Calculated properties

At the r2SCAN level, 33R-SiC (R3m) (+3% uniaxial strain along [11-20]) (remark: doubtful: the result may have an error that comes from the set-up or the analysis) shows an electron effective mass m* of 0.45 m0. In experiments on unstrained SiC (phase not stated), the electron mass is 0.6 m_e (mean value).

According to PET-OMat-S (machine-learned potential), Pd3Au3Sn2 (Amm2, No. 38) has an average volume per atom of 17.9 A^3/atom.

At the PET-OMat-S (machine-learned potential) level, ordered Mg0.5Hg0.5S (P4/mmm, No. 123) shows an E_f of -0.64 eV per atom.

At the HSE06 level, La2Zr2O7 pyrochlore (under uniaxial strain of +4.5% in the [001] direction, other dimensions fixed) shows a calculated band gap of 5.49 eV.

At the PBE level, In7AlN3Sb5 (P3m1, No. 156) shows a DOS within ~0.4 eV of EF of 0.215 states/eV per atom.

According to r2SCAN, α-SnCN2H5I3 (Amm2) has a mh* (harmonic average over directions) of 0.115 m0.

At the r2SCAN level, L12 TiPt3 ((001)-plane biaxial strain: -2.4%) shows a lowest zone-center optical phonon frequency (negative if imaginary) of 88.27 cm^-1.

At the non-SCC DFTB (tight binding) level, low quartz (SiO2) shows an average volume per atom of 12.3 A^3/atom. Experiment gives it a volume of 12.56 Å³/atom (diffraction).